First-principles data

With vdW-DF-C09, we obtain for a neutral Nb vacancy in TaNbO5 in Pm (28-atom cell) (remark: doubtful: the moment doesn't fit the electron count, so bands are partly filled on this k-mesh) a M_tot per cell of 0.555 Bohr magnetons and a max. atomic spin moment m_s of 0.298 Bohr magnetons. Calculations on a neutral O vacancy (next to 1 Si) in ordered Zn2Sn0.5Si0.5O4 in I-4 (supercell of 28 atoms) with HSE06@PBE yield a calculated widest DOS gap near the Fermi level E_F of 2.959 eV and a calculated highest occupied to lowest unoccupied eigenvalue gap of 2.959 eV. With GGA-PBE, we obtain for the (11-20) surface of SnGeSi in P3m1 (4.2 Å film, hydrogen-capped) (remark: doubtful: it includes the strain energy of another functional's geometry) an excess energy per unit surface area vs. the bulk and free H2 molecules of 0.152 J/m^2. With HSE, we obtain for SrCaZnWO6 in Pc a calculated bandgap of 4.39 eV. Calculations on a substitutional Ga impurity at the Ge site (site 2 of 2) in a sheet of GeAsSe (sublattice concentration 1/8) with GGA-PBEsol yield a substitutional energy of 0.44 eV. With SevenNet-l3i5 (machine-learned potential), we obtain for a neutral Mg self-interstitial in rock-salt magnesium selenide (32-site supercell, μ_Se at the Se-rich limit) a ΔE_f of 3.93 eV. Calculations on a substitutional In impurity at the Si site in Ge5Si in P3m1 (sublattice concentration 1/4) with revPBE (remark: doubtful: it includes the strain energy of another functional's geometry) yield a substitutional energy of 0.59 eV. Calculations on the (11-20) face of tungsten molybdenum nitride (WMo2N3) in P-6m2 (5.7 Å thin film) with GGA-PBEsol yield a N(E) within ~0.2 eV of E_F of 0.420 states/eV per atom. With GGA-PBEsol, we obtain for ordered SrHf0.5Zr0.5O3 in I4/m a density ρ of 6.609 g/cc, a ⟨d_NN⟩ of 2.173 Å, a unit-cell parameter a of 5.726 Å, a cell length c of 8.291 Å, a mean bond length at the Hf site for 6-fold coordination of 2.066 Å and a mean bond length at the Zr site for 6-fold coordination of 2.086 Å. In experiments on Y2O3 (cubic, Ia-3), the mean surface energy is 1.66 J/m² (surface enthalpy). Calculations on the (11-20) surface of A-type Y2O3 in P-3m1 (7.3 Å film) with r2SCAN+D3(BJ)-ATM yield a surface energy per unit area of 1.73 J/m^2. Calculations on Si3Ge7 in R3m with GFN1-xTB (tight binding) yield a calculated widest DOS gap near the Fermi level E_F of 0.239 eV and a calculated highest occupied to lowest unoccupied eigenvalue gap of 0.239 eV. Calculations on Zr3GeSi2N8 in Pm with DFT-LDA yield a volume of 13.3 A^3/atom. With PBE+D3(BJ), we obtain for Al2B2N2SbAs in Pmm2 a mixing enthalpy with respect to P-6m2 AlBNAs and P-6m2 AlBNSb of -0.506 meV/atom. When Al (Fm-3m) is measured, the density is 2.7 g/cm³ (cast). Calculations on hcp aluminium in P6_3/mmc with GGA-PBEsol yield a unit-cell parameter a of 2.844 Å, a cell length c of 4.675 Å, a density ρ of 2.737 g/cc, a ⟨d_NN⟩ of 2.844 Å and a separation of the closest pair of atoms of 2.844 Å. In experiments on RbAu4In6 (P-6m2), a = 8.079, c = 4.486 Å (293 K, X-ray diffraction). Calculations on RbAu4In6 in P-6m2 with r²SCAN yield a unit-cell parameter a of 8.190 Å and a cell length c of 4.480 Å. With optB88-vdW, we obtain for a substitutional I impurity at the Se site in ordered Ta0.75Nb0.25S1.75Se0.25 in P3m1 (sublattice concentration 1/4) (remark: doubtful) a N(E) within ~0.4 eV of E_F of 0.608 states/eV per atom. With r2SCAN+rVV10, we obtain for a neutral S-on-Mo antisite in 2H-MoS2 in P63/mmc (under +1% of biaxial strain in the (0001) plane, 24-atom cell) a calculated widest DOS gap near the Fermi level E_F of 0.248 eV and a calculated highest occupied to lowest unoccupied eigenvalue gap of 0.069 eV. As measured, ZrN (Fm-3m) has a work function of 3.9 eV. Calculations on the (001) face of B1 zirconium(III) nitride (6.9 Å thin film) with GGA-PBE yield a work function of 2.20 eV. In experiments on Ni0.5Pt0.5 (alloy, Fm-3m), the ordered moment is 0.28 μB (for Ni, magnetic diffuse neutron scattering). Calculations on L10 NiPt with LDA (VWN) yield a N(E) within ~0.2 eV of E_F of 1.690 states/eV per atom, a ⟨v_F⟩ of 3.000 10⁵ m/s, a spin polarisation near the Fermi level of -44.99 % and a max. atomic spin moment m_s of 0.683 Bohr magnetons. With GGA-PBEsol, we obtain for a neutral C interstitial in rhombohedral Sb in R-3m (32-atom cell) a N(E) within ~0.4 eV of E_F of 0.357 states/eV per atom. Calculations on ordered MoGe0.5Si1.5 in Amm2 with PET-MAD-S 1.6 (machine-learned potential) yield a volume of 13.7 A^3/atom. Experiment gives NiSi (Pnma) a = 5.18, b = 3.34, c = 5.62 Å (diffraction, on the paper's own axes) and a density of 5.86 g/cm³ (B31 (MnP type)). With GGA-PBEsol, we obtain for orthorhombic nickel monosilicide in Pnma a unit-cell parameter a of 5.130 Å, a b-axis lattice constant of 3.330 Å, a cell length c of 5.537 Å, a density ρ of 6.093 g/cc, a ⟨d_NN⟩ of 2.265 Å and a separation of the closest pair of atoms of 2.265 Å. With r²SCAN, we obtain for a neutral N vacancy (site 1 of 4) in ordered In0.75Al0.25N in P3m1 (supercell of 32 atoms) (remark: doubtful: the result may have an error that comes from the set-up or the analysis) a mean outward displacement of first-shell atoms from the defect site of 0.181 Å. Calculations on ordered Mg0.2Zn0.8Te in Cm with PBE+D3 yield a calculated widest DOS gap near the Fermi level E_F of 1.558 eV and a calculated highest occupied to lowest unoccupied eigenvalue gap of 1.558 eV. With vdW-DF, we obtain for the (111) face of vacancy-ordered double perovskite rubidium hexachloropalladate(IV) (22.7 Å thin film) a CBM depth below vacuum of 5.33 eV. With GGA-PBEsol, we obtain for Al2In2AsSb3 in Amm2 (remark: doubtful) a G_H of 22.26 GPa, a VRH Young's modulus of 58.26 GPa, a VRH Poisson's ratio of 0.308, a theoretical Vickers hardness (H_v, empirical model) of 3.362 GPa, a v_L (polycrystal) of 4.012 km s⁻¹ and a polycrystalline shear wave velocity of 2.111 km s⁻¹. With r²SCAN, we obtain for Cd12S9TeSe2 in P31m a formation energy of -0.75 eV per atom. Calculations on the (001) surface of IrPt2 in Immm (12.5 Å film) with GGA-PBE yield a work function of 5.39 eV. With HSE06@PBE, we obtain for PAsO4 in Pnma a calculated bandgap of 6.48 eV. With PET-OMat-S (machine-learned potential), we obtain for a neutral Al vacancy in ordered In0.5Al0.5N in I-42d (32-atom supercell, referenced to the pure elements) a ΔE_f of 9.28 eV. With r2SCAN+D3(BJ), we obtain for V substituting for Hf in HfZrS2Se2 in P-3m1 (1 in 4) a unit-cell parameter a of 3.663 Å, a cell length c of 11.96 Å, an avg. dopant–NN distance (6 neighbors) of 2.458 Å and an atomic volume change ΔΩ/Ω_0 of -2.935 %. With DFT-LDA, we obtain for a (100) slab of manganese monophosphide (MnP) (~8 Å thick, outermost P replaced by B) a N(E) within ~0.2 eV of E_F of 0.761 states/eV per atom, a spin polarisation near the Fermi level of -31.84 % and a max. atomic spin moment m_s of 2.088 Bohr magnetons.